First-principles data

- CHf2N in R-3m, no. 166: GGA-PBE (remark: doubtful) average nearest-neighbor distance ⟨dNN⟩ 2.291 Å, c 15.92 Å
- TaC (tantalum monocarbide) in P63/mmc, no. 194: r2SCAN meta-GGA minimum optical phonon frequency ω_min at the Γ point (imaginary modes negative) 173.4 1/cm
- Ga3AlAs4 in Cm, -1% biaxial strain in the (001) plane: GFN1-xTB (tight binding) minimum optical phonon frequency ω_min at the Γ point (imaginary modes negative) 42.63 1/cm
- alpha-calcium pentafluoroaluminate in C2/c, no. 15, applied [001]–[010] shear of +4.5%: GGA-PBE calculated band gap Eg 7.13 eV
- S4ScSi4V2Y in I4mm, no. 107, (001)-plane biaxial strain: +0.8%: DFT-LDA electronic DOS in a window of about ±0.4 eV centered on the Fermi energy 0.469 states/eV per atom
- B2 cobalt monosilicide: GGA-PBE ΔEf -0.41 eV atom⁻¹ [measured: CoSi (P213): formation enthalpy -95 kJ/mol (give or take 0.021, at 298 K, by Knudsen effusion mass spectrometry)]
- N4TiV2W in Pmm2, no. 25, (001)-plane biaxial strain: -1.6%: GGA-PBE unit-cell parameter a 2.773 Å, length of lattice vector b 5.369 Å, c 4.905 Å, ρ_calc 8.860 g/cm^3, average nearest-neighbor distance ⟨dNN⟩ 2.088 Å, shortest W–X distance (X in the first shell) 2.089 Å
- C7Si6Ti in R3m, no. 160, (0001)-plane biaxial strain: +0.75%: GFN1-xTB (tight binding) conduction-band effective mass 1.64 m_e
- Co3CuGa in P213, no. 198: GGA-PBE ΔEf 0.10 eV atom⁻¹
- C15 Co2Ti: DFT-LDA (remark: doubtful: the average over energy may be far from the value at the Fermi level itself, and can even change the other way) electronic DOS in a window of about ±0.2 eV centered on the Fermi energy 1.448 states/eV per atom
- ScGaAl2N4 in P3m1: DFT-LDA (remark: without LO-TO splitting) highest optical phonon frequency at Γ 786 1/cm
- ordered CdSe0.5Te0.5 in R3m, no. 160: DFT-LDA (remark: doubtful: the gap is so narrow that the bands may be crossed or inverted) calculated band gap Eg 0.10 eV
- cementite-type PPd3, +1.6% uniaxial deformation along [010]: PET-OMAD-S (machine-learned potential) total energy per atom referenced to zero strain 1.587 meV/atom, σ_uniaxial (tensile > 0) 2.163 GPa
- Gd3CdAlS7 in P63: PBE+U ΔEf -1.86 eV atom⁻¹
- FeB2 in P6/mmm, -2.4% uniaxial strain along [0001]: GGA-PBEsol unit-cell parameter a 3.056 Å, c 2.593 Å, ρ_calc 6.136 g/cm^3, average nearest-neighbor distance ⟨dNN⟩ 1.906 Å, shortest B–X distance (X in the first shell) 1.764 Å, first-shell B bond distance (max.) 1.764 Å [measured: unstrained FeB2 (P6/mmm): a = 3.045, c = 3.035 Å (diffraction)]
- CrB-type calcium monosilicide: GGA-PBEsol mean atomic volume 23.1 Å^3/atom [measured: volume 24.22 Å³/atom (diffraction)]